DFT results

Pb6S2SeTe3 (space group C2/m), +1.5% biaxial strain in the (001) plane | LAK (remark: doubtful) | refractive index at 589 nm: 5.863
Pt2CuAl4 (space group I4/mmm), on the lattice of Co2CuAl4 | HSE06 | calculated band-gap energy: 0.00 eV
Mg2HgZnS4 (space group I-42m, tetragonal) | r²SCAN | E_f: -1.12 eV per atom
FeIrPdGa (space group F-43m) | r²SCAN | cell volume per atom: 13.9 Å3/atom
ZrCo3B2 (space group P6/mmm, hexagonal) | r²SCAN | mass per unit volume: 7.902 g/cc | mean NN distance: 2.175 Å | length of lattice vector a: 4.835 Å | c: 3.007 Å | average distance from the Zr site to its 20 nearest neighbors: 2.846 Å; vs experiment: a = 4.863, c = 3.043 Å (diffraction)
IrTe6Br3 (space group R-3c, rhombohedral) | LDA | cell volume per atom: 29.2 Å3/atom
ScMn3S4 (space group R-3m, rhombohedral) | PBEsol | net spin moment: 0.00 μ_B/atom
VSn4 (space group I-42m, tetragonal) | PET-OMat-S (machine-learned potential) | cell volume per atom: 24.9 Å3/atom
PbNiBiF (space group P4/nmm), +0.75% uniaxial strain along [001] | LDA (remark: doubtful: the k-mesh, or the interpolation on it, may be too coarse) | density of states within about 0.2 eV of the Fermi energy: 0.633 states/eV per atom
Y2RePt3Si4 (space group P-4m2, tetragonal), (001) plane strained biaxially by +4.5%, remaining dimensions unchanged | r²SCAN | mean NN distance: 2.641 Å | shortest Re nearest-neighbour distance: 2.502 Å | distance from rhenium to the furthest atom in its first coordination sphere: 2.502 Å
AgBi2 (space group P-3m1, trigonal), same cell size and shape as HgBi2 | vdW-DF2 (remark: doubtful: it relaxed to a cell whose proportions differ from the given one's by over 8%) | density of states within about 0.2 eV of the Fermi energy: 0.716 states/eV per atom | average Fermi velocity: 5.825 10⁵ m/s
TeAsBr (space group P21/m, monoclinic) | PET-OMat-S+D3(BJ) (machine-learned potential) | bulk modulus: 21 GPa
MnCo3Al2 (space group P-3m1), +3% uniaxial strain along [0001] | r²SCAN | density of states within about 0.4 eV of the Fermi energy: 0.553 states/eV per atom | spin polarization around the Fermi energy: 33.91 % | largest local spin magnetic moment μ_spin: 2.955 Bohr magnetons
CsAs4N3O6 (space group P6/mmm, hexagonal), [1-100], [11-20] shear strain component = +3.6% | CAM-B3LYP | calculated E_g^dir: 7.500 eV
Sr2PdH4 (space group I4/mmm, tetragonal) | PBEsol | E_f: -0.58 eV per atom
TaZn3 (space group I4/mmm) | PBEsol | mass per unit volume: 10.68 g/cc | mean NN distance: 2.681 Å | length of lattice vector a: 3.908 Å | c: 15.36 Å | average distance from the Zn site to its 12 nearest neighbors: 2.748 Å
Li6UO6 (hexalithium uranate) (space group R-3m, rhombohedral), (0001)-plane biaxial strain: +1% | r²SCAN | relative change in the (0001) interplanar spacing: -0.509 %
Mn3N2 (manganese(II) nitride) (space group I4/mmm, tetragonal), uniaxial [001] strain of -1.5% | r²SCAN (remark: not the ground state) | density of states within about 0.2 eV of the Fermi energy: 0.558 states/eV per atom | spin polarization around the Fermi energy: 2.98 % | largest local spin magnetic moment μ_spin: 3.062 Bohr magnetons; vs experiment: unstrained Mn3N2 (I4/mmm): ordered moment = 3.4 μB (for Mn, 11 K, neutron powder diffraction)
Mn2FeInN (space group P4/mmm) | SCAN (remark: doubtful: it relaxed to a cell whose proportions differ from the given one's by over 8%) | net spin moment: 1.78 μ_B/atom
K2CdSiTe4 (space group Fmm2, orthorhombic), (010) plane strained biaxially by +2.25%, remaining dimensions unchanged | HSE06 | mean NN distance: 2.873 Å | shortest K nearest-neighbour distance: 3.589 Å | distance from potassium to the furthest atom in its first coordination sphere: 4.390 Å
Ba6Mo2N6O (space group R-3, rhombohedral) | PET-OMat-S (machine-learned potential) | cell volume per atom: 23.0 Å3/atom
Cs2BaZn2S4 (space group C2/m, monoclinic), same cell size and shape as Cs2BaZn2Se4 | PBEsol | arithmetic mean of the Voigt and Reuss shear moduli: 7.01 GPa | Hill-averaged Young's modulus: 16.75 GPa | Poisson's ratio (Voigt–Reuss–Hill average): 0.195 | polycrystalline longitudinal elastic wave velocity v_l: 2.203 km/s | transverse elastic wave velocity in the polycrystal: 1.356 km/s
LaCmBr3Cl3 (space group P-6, hexagonal), uniaxial [11-20] strain of -1.5% | MVS | net spin moment: 0.88 μ_B/atom
Na5AgAs2 (space group R-3m, rhombohedral) | PBEsol | orientationally averaged effective hole mass (harmonic average): 0.449 mₑ | arithmetic mean of the Voigt and Reuss shear moduli: 10.86 GPa | Hill-averaged Young's modulus: 28.79 GPa | elastic constant C11: 48.31 GPa | elastic constant C12: 25.16 GPa